Simulation summary

Task: estimate the r2SCANh result for Ba2Se2O7 in Pmc2_1, orthorhombic.
Answer: magnetization M 0.0 μ_B/atom

Task: estimate the r2SCAN result for LaNaS4 in I422, tetragonal.
Answer: E_form -1.4 eV/atom

Task: estimate the r2SCAN+rVV10 result for InCsBr4 in I-4, tetragonal.
Answer: ρ_calc 4.35 g/cc, energy above the lowest-energy combination of other phases 26 meV atom⁻¹ and atomization energy per atom 2.95 eV/atom

Task: estimate the r2SCAN+rVV10 result for Ca3Si8P8Cl6 in P312.
Answer: ρ_calc 2.20 g/cc, energy above the lowest-energy combination of other phases 26 meV atom⁻¹ and atomization energy per atom 4.35 eV/atom

Q: What does r2SCAN give for Cd3LiCsO4 in Pm, monoclinic?
A: The magnetization M is 0.0 μ_B/atom.

Q: What does r2SCAN give for Li2HgHfF8 in I-4?
A: The ρ_calc is 6.49 g/cc, the energy above the lowest-energy combination of other phases is -5 meV atom⁻¹ and the atomization energy per atom is 4.61 eV/atom.

Task: estimate the HSE06 result for K2NaVO4 in C2/m.
Answer: calculated minimum direct energy gap 5.64 eV

Task: estimate the r2SCAN result for FeCoIrAl in P4mm (remark: the magnetic order is undecided).
Answer: magnetization M 1.2 μ_B/atom

Q: What does r2SCAN give for melilite-type MgBa2Ge2O7?
A: The E_form is -2.6 eV/atom.

Task: estimate the r2SCAN+U result for MnTlO4 in Pnma, orthorhombic.
Answer: calculated minimum direct energy gap 1.53 eV

Q: What does r2SCAN+U give for CrMn2Cl6 in Pnnm, orthorhombic?
A: The largest atom-resolved magnetic moment is 4.45 Bohr magnetons, the spontaneous magnetization is 0.00 T and the E(lowest non-FM order) − E(FM) is -22.7 meV per magnetic atom.

Task: estimate the r2SCAN result for Cr2VB2 in Cmmm, orthorhombic.
Answer: bulk modulus B_0 304 GPa

Task: estimate the r2SCAN result for CsLi2CuF5 in C2/c.
Answer: ρ_calc 3.34 g/cc, energy above the lowest-energy combination of other phases 137 meV atom⁻¹ and atomization energy per atom 3.93 eV/atom

Task: estimate the PBE result for ScNiBeAl in F-43m.
Answer: magnetization M 0.0 μ_B/atom

Task: estimate the r2SCAN result for Th3Mn2N6 in I4/mmm, tetragonal.
Answer: mean atomic volume 14 Å³/atom

Task: estimate the r2SCAN result for ScRh3B in Pm-3m.
Answer: ρ_calc 8.84 g/cc, atomization energy per atom 6.11 eV/atom and density of states at the Fermi level 0.68 per eV per atom

Q: What does PBE give for GdRh2Si2 in I4/mmm?
A: The magnetization M is 0.0 μ_B/atom.

Task: estimate the r2SCAN+rVV10 result for RhCs2Cl4F2 in I4/mmm, tetragonal.
Answer: calculated energy band gap 0.2 eV

Q: What does r2SCAN give for AgDySe2 in P2_12_12_1, orthorhombic?
A: The ρ_calc is 7.18 g/cc and the energy above the lowest-energy combination of other phases is 10 meV atom⁻¹.
Experiment gives it a density of 7.12 g/cm³ (orthorhombic, AgErSe2 type, X-ray).

Q: What does r2SCAN give for VCsSe2 in P-1, triclinic?
A: The largest atom-resolved magnetic moment is 1.52 Bohr magnetons, the spontaneous magnetization is 0.00 T and the E(lowest non-FM order) − E(FM) is -29 meV per magnetic atom.

Task: estimate the rVV10 result for BeTe2 in P-42_1m, tetragonal.
Answer: E_form -0.1 eV/atom

Task: estimate the r2SCAN result for SrMgP2O7 in P21/c.
Answer: magnetization M 0.0 μ_B/atom

Q: What does r2SCAN give for AlPd2Gd in Pnma, orthorhombic?
A: The ρ_calc is 8.85 g/cc, the energy above the lowest-energy combination of other phases is 10 meV atom⁻¹, the atomization energy per atom is 4.86 eV/atom and the density of states at the Fermi level is 0.55 per eV per atom.

Q: What does r2SCAN give for AsSeS in P3_121, trigonal?
A: The energy above the lowest-energy combination of other phases is 33 meV atom⁻¹.

Task: estimate the HSE06 result for BiCs4SbCl12 in R-3m, rhombohedral.
Answer: calculated energy band gap 1.0 eV

Q: What does r2SCAN give for U2Ge in Pnma, orthorhombic?
A: The mean atomic volume is 22 Å³/atom.

Task: estimate the r2SCAN result for Al3Ni2Th in P6/mmm, hexagonal.
Answer: bulk modulus B_0 132 GPa

Task: estimate the r2SCAN+rVV10 result for Nb3Rh3Cs2Te12 in P1, triclinic.
Answer: calculated energy band gap 0.5 eV

Q: What does HSE06 give for Ba3Ti3O12B2 in P-62m, hexagonal?
A: The calculated minimum direct energy gap is 4.15 eV.

Q: What does r2SCAN+U give for MnAg2TeO6 in R3, rhombohedral?
A: The ρ_calc is 6.44 g/cc and the energy above the lowest-energy combination of other phases is -47 meV atom⁻¹.

Q: What does r2SCAN+rVV10 give for TlBiS2 in C2/c?
A: The mean atomic volume is 27 Å³/atom.
In experiments on TlBiS2 (R-3m), the volume is 26.59 Å³/atom (295 K, diffraction).

Q: What does r2SCAN+rVV10 give for SI2O6 in C2/c, monoclinic?
A: The E_form is -0.7 eV/atom.